Simulation summary

Compound, Space group, System, Method, Remark, Result, observed
β1-Cu3Al, Fm-3m, at 5 GPa, DFT-r2SCAN, -, "average DOS within approximately ±0.2 eV of the Fermi level 0.253 states/eV per atom; ⟨v_F⟩ 12.22 10⁵ m/s; Drude ħω_p (rms average over x, y and z) 9.381 eV; direction-averaged ρλ 6.993 10⁻¹⁶ Ω m²", -
ScSe (scandium monoselenide), Fm-3m, on the lattice of ScS, AM05, -, average DOS within approximately ±0.2 eV of the Fermi level 0.470 states/eV per atom; ⟨v_F⟩ 7.928 10⁵ m/s; VRH shear modulus G 62.29 GPa; VRH-averaged elastic modulus E 165.2 GPa; elastic modulus C11 398.2 GPa; elastic modulus C12 38.78 GPa, -
C15 CaAl2, Fd-3m, -, WC, -, average DOS within approximately ±0.2 eV of the Fermi level 0.469 states/eV per atom, -
AuCu3-type YIn3, -, "-4.5% biaxial strain in the (001) plane, other dimensions held", DFT-PBE, -, "average DOS within approximately ±0.2 eV of the Fermi level 0.456 states/eV per atom; E_strained − E_unstrained 59.48 meV atom⁻¹; average in-plane normal stress (+ tensile, − compressive) -7.839 GPa", -
CuAl, R-3m, -, DFT-PBEsol, -, average DOS within approximately ±0.2 eV of the Fermi level 0.312 states/eV per atom; VRH shear modulus G 49.24 GPa; VRH-averaged elastic modulus E 129.3 GPa; elastic modulus C11 161.1 GPa; elastic modulus C12 86.93 GPa; elastic modulus C13 80.30 GPa, CuAl (body-centred orthorhombic): Young's modulus 138 GPa
D022 NbPd3, I4/mmm, -, DFT-r2SCAN, -, "average DOS within approximately ±0.2 eV of the Fermi level 0.452 states/eV per atom; ⟨v_F⟩ 4.765 10⁵ m/s; Drude ħω_p (rms average over x, y and z) 4.518 eV; ω_p (basal plane) 4.905 eV; ω_p ∥ c 3.622 eV; direction-averaged ρλ 13.44 10⁻¹⁶ Ω m²", -
TaVN, P4/nmm, -, DFT-PBEsol, -, average DOS within approximately ±0.2 eV of the Fermi level 0.459 states/eV per atom; VRH shear modulus G 168.5 GPa; VRH-averaged elastic modulus E 426.2 GPa; elastic modulus C11 543.6 GPa; elastic modulus C12 236.4 GPa; elastic modulus C13 165.1 GPa, -
antifluorite magnesium stannide, -, at 3 GPa, PBE+SOC, doubtful, average DOS within approximately ±0.2 eV of the Fermi level 0.080 states/eV per atom, -
Heusler LiPd2Ge, Fm-3m, "-3% uniaxial strain along [001], other dimensions held", DFT-PBE, -, "average DOS within approximately ±0.2 eV of the Fermi level 0.461 states/eV per atom; ⟨v_F⟩ 6.875 10⁵ m/s; E_strained − E_unstrained 5.387 meV atom⁻¹; σ (uniaxial, tension positive) -4.116 GPa", -
fcc Ir, Fm-3m, -3% biaxial strain in the (001) plane, DFT-r2SCAN, -, "average DOS within approximately ±0.2 eV of the Fermi level 0.837 states/eV per atom; ⟨v_F⟩ 8.576 10⁵ m/s; Drude ħω_p (rms average over x, y and z) 11.23 eV; ω_p (basal plane) 11.06 eV; ω_p ∥ c 11.55 eV; direction-averaged ρλ 3.597 10⁻¹⁶ Ω m²", "Ir (Fm-3m): product of resistivity and mean free path 3.8 10⁻¹⁶ Ω m² (film, 295 K, by Fuchs' model, Fuchs-Sondheimer fit of resistivity against thickness)"
NbSi2, P6422, on the lattice of CrSi2, DFT-PBEsol, -, average DOS within approximately ±0.2 eV of the Fermi level 0.368 states/eV per atom, -
Nb4Ru2CN, P-3m1, -, RPBE, -, average DOS within approximately ±0.2 eV of the Fermi level 0.727 states/eV per atom, -
TaGa2, P6/mmm, -, DFT-PBEsol, -, average DOS within approximately ±0.2 eV of the Fermi level 0.490 states/eV per atom; ⟨v_F⟩ 4.581 10⁵ m/s, -
CsCl-type CaTl, -, -, DFT-PBE, -, average DOS within approximately ±0.2 eV of the Fermi level 0.500 states/eV per atom; ⟨v_F⟩ 9.380 10⁵ m/s; VRH shear modulus G 18.17 GPa; VRH-averaged elastic modulus E 45.57 GPa; elastic modulus C11 45.62 GPa; elastic modulus C12 23.52 GPa, -
ordered Hf0.5Ti0.5B, P4/mmm, -, RPBE, -, average DOS within approximately ±0.2 eV of the Fermi level 0.568 states/eV per atom; ⟨v_F⟩ 6.192 10⁵ m/s, -
TaZr2TiN4, P4/mmm, on the lattice of HfZr2TiN4, PW91, -, average DOS within approximately ±0.2 eV of the Fermi level 0.400 states/eV per atom, -
LaAuGe, P63mc, -, DFT (LDA), doubtful, average DOS within approximately ±0.2 eV of the Fermi level 0.164 states/eV per atom, -
Au2Na, Fd-3m, -, TPSS, -, average DOS within approximately ±0.2 eV of the Fermi level 0.229 states/eV per atom, -
CaNiCl3, Pm-3m, -, DFT-PBE, -, average DOS within approximately ±0.2 eV of the Fermi level 0.329 states/eV per atom, -
TaHfC2, P4/mmm, on the lattice of TaNbC2, revPBE, -, average DOS within approximately ±0.2 eV of the Fermi level 0.256 states/eV per atom; ⟨v_F⟩ 8.107 10⁵ m/s, -
Hf3SiN4, Pm-3m, -, DFT (LDA), -, average DOS within approximately ±0.2 eV of the Fermi level 0.286 states/eV per atom, -
MgCu2, P6/mmm, -, WC, -, average DOS within approximately ±0.2 eV of the Fermi level 0.330 states/eV per atom; ⟨v_F⟩ 10.52 10⁵ m/s; VRH shear modulus G 42.26 GPa; VRH-averaged elastic modulus E 110.5 GPa; elastic modulus C11 194.5 GPa; elastic modulus C12 89.93 GPa, MgCu2 (Fd-3m): shear modulus 36 GPa (Voigt average from measured stiffnesses)
LaPd2Ge2, I4/mmm, -, revPBE, -, average DOS within approximately ±0.2 eV of the Fermi level 0.547 states/eV per atom, -
Pb, Fm-3m, at 2 GPa, DFT-PBEsol, -, average DOS within approximately ±0.2 eV of the Fermi level 0.478 states/eV per atom; ⟨v_F⟩ 14.68 10⁵ m/s; VRH shear modulus G 14.09 GPa; VRH-averaged elastic modulus E 39.02 GPa; elastic modulus C11 65.37 GPa; elastic modulus C12 52.21 GPa, "Pb (Fm-3m) at ambient pressure: shear modulus 5.5 GPa (293 K), Young's modulus 16 GPa (thin rod), C11 50 GPa (single crystal, x-ray thermal diffuse scattering), C12 41 GPa (single crystal, 298 K)"
PtCu3, Pm-3m, "+1.5% biaxial strain in the (111) plane, other dimensions held", DFT-r2SCAN, -, "average DOS within approximately ±0.2 eV of the Fermi level 0.414 states/eV per atom; ⟨v_F⟩ 5.719 10⁵ m/s; Drude ħω_p (rms average over x, y and z) 6.748 eV; ω_p (basal plane) 6.631 eV; ω_p ∥ c 6.978 eV; direction-averaged ρλ 8.966 10⁻¹⁶ Ω m²", -
MoGeC2, R3m, -, optB88-vdW, -, average DOS within approximately ±0.2 eV of the Fermi level 0.392 states/eV per atom; ⟨v_F⟩ 3.085 10⁵ m/s, -
TiWN, P3m1, -, RPBE, -, average DOS within approximately ±0.2 eV of the Fermi level 0.437 states/eV per atom; ⟨v_F⟩ 5.141 10⁵ m/s, -
AgAuSn, R3m, -, DFT-PBE, -, average DOS within approximately ±0.2 eV of the Fermi level 0.325 states/eV per atom; ⟨v_F⟩ 9.113 10⁵ m/s, -
Nb2CS MAX phase, P63/mmc, -, DFT-PBE, -, average DOS within approximately ±0.2 eV of the Fermi level 0.415 states/eV per atom, -
HfWCN, P3m1, -, DFT (LDA), -, average DOS within approximately ±0.2 eV of the Fermi level 0.360 states/eV per atom; ⟨v_F⟩ 3.687 10⁵ m/s, -
B2 ruthenium aluminide, -, +4.5% shear strain between [110] and [001], DFT-PBE, -, "average DOS within approximately ±0.2 eV of the Fermi level 0.809 states/eV per atom; ⟨v_F⟩ 5.414 10⁵ m/s; Drude ħω_p (rms average over x, y and z) 7.659 eV; direction-averaged ρλ 5.676 10⁻¹⁶ Ω m²; E_strained − E_unstrained 10.79 meV atom⁻¹; shearing stress 5.687 GPa", -
NbRuAgAl, I-4m2, -, DFT (LDA), -, average DOS within approximately ±0.2 eV of the Fermi level 0.991 states/eV per atom; ⟨v_F⟩ 3.199 10⁵ m/s, -